According to SevenNet-l3i5 (machine-learned potential), iridium monosilicide [#198] has a V/N of 13.5 Å3/atom. Experimentally, IrSi (Pnma) has a volume of 13.99 Å³/atom (diffraction).